Computed values

Formula & Space group & Case & observed & Functional & Result \\
\hline
Sb8Se3 & R-3m & (0001) surface & - & r2SCAN+D4 & E$_{surf}$ 0.18 J/m² \\
Ti$_2$AsTe$_2$ & R$\bar{3}$m & - & - & PBEsol+DMFT at 600 K with a fixed double counting & smaller of the magnetic-ion shares of the valence and conduction band edge states in DMFT, taken as 0 when no gap exists or a wide band sets it 0.00 % \\
MnFeB3 & Cmcm & (131) surface & - & r2SCAN & E$_{surf}$ 1.77 J/m² \\
orthorhombic CrVO$_4$ & - & - & volume = 11.38 Å³/atom (diffraction) & r2SCAN+U & volume per atom 11.5 Å^3/atom \\
Mg$_2$ZnAs$_2$ & P2$_1$/m & - & - & DD-RSH-CAM with spin-orbit coupling & calculated energy gap 1.17 eV \\
BaBeF$_4$ & Pnma & - & - & HSE06 & calculated energy gap 10.17 eV \\
CdAlAsSe & R3m & - & - & r2SCAN & shear modulus 28 GPa; Young's modulus of elasticity 74 GPa \\
S$_2$Br$_2$ & Aea2 & - & - & r2SCAN+D4 & density 3.14 g/cm³; E$_{hull}$ (compound itself excluded from the hull) -21 meV/atom \\
Ti$_2$PSe$_2$ & R$\bar{3}$m & - & - & r2SCAN+rVV10 & formation enthalpy -1.30 eV atom⁻¹ \\
LiCaAsO$_4$ & Cmcm & - & - & HSE06 & calculated min. direct gap 5.60 eV \\
Hg$_2$GeSe$_4$ & I$\bar{4}$ & - & - & r2SCAN+rVV10 & bulk elastic modulus 39 GPa \\
BeCdSn$_2$P$_4$ & I$\bar{4}$ & - & - & r2SCAN+rVV10 & density 4.49 g/cm³; E$_{hull}$ (compound itself excluded from the hull) 24 meV/atom; cohesion energy 3.50 eV atom⁻¹ \\
ordered Mg$_{0.5}$Zn$_{0.5}$S & P$\bar{4}$m2 & - & - & r2SCAN & magnetization M 0.00 Bohr magnetons per atom \\
Y$_4$AsS$_3$ & I4/mmm & - & - & r2SCAN & shear modulus 54 GPa; Young's modulus of elasticity 135 GPa \\
chalcopyrite MgSiP2 & I-42d & - & - & diffusion Monte Carlo on cohesion (with LDA's fixed nodes, against r2SCAN) & cohesive energy correction ΔE$_{coh}$ from diffusion quantum Monte Carlo -0.03 eV atom⁻¹ \\
GeI$_3$ & R$\bar{3}$ & scheme: MBD-FI, parts: molecules & - & HSE06 without dispersion (on r2SCAN+rVV10's structures) & crystal lattice energy from the HSE06 hybrid functional without van der Waals corrections -1.1 kJ mol⁻¹ \\